[DFT (r2SCAN)] Rh5AgNi in R3m, no. 160: atomic volume = 13.8 Å3/atom
[SOGGA11] TiNbC in P-3m1, P-3m1 order with 12% unlike pairs: atomic volume = 14.0 Å3/atom
[hybrid DFT (HSE06)] Ba3OS2 in P-3m1, no. 164, P3m1-type order, 33% pairs of dissimilar atoms: atomic volume = 28.5 Å3/atom
[DFT (PBEsol)] Fe2Rb6O5 in Cm, no. 8: atomic volume = 21.8 Å3/atom
[HSE12s+SOC] ordered Sr5N2Se0.5S1.5 in P1, no. 1: atomic volume = 25.2 Å3/atom
[r2SCAN+D3(BJ)] 1T-niobium diselenide: atomic volume = 21.8 Å3/atom; vs expt.: NbSe2 (P-6m2): volume 22.24 Å³/atom (diffraction)
[hybrid DFT (HSE06)] GaTl2Cs3O6 in C2/m, no. 12, biaxially strained by -0.75% in the (010) plane: atomic volume = 16.8 Å3/atom
[DFT (PBEsol)] Mg3Y3PtCu2 in P-62m, at 2 GPa: atomic volume = 20.3 Å3/atom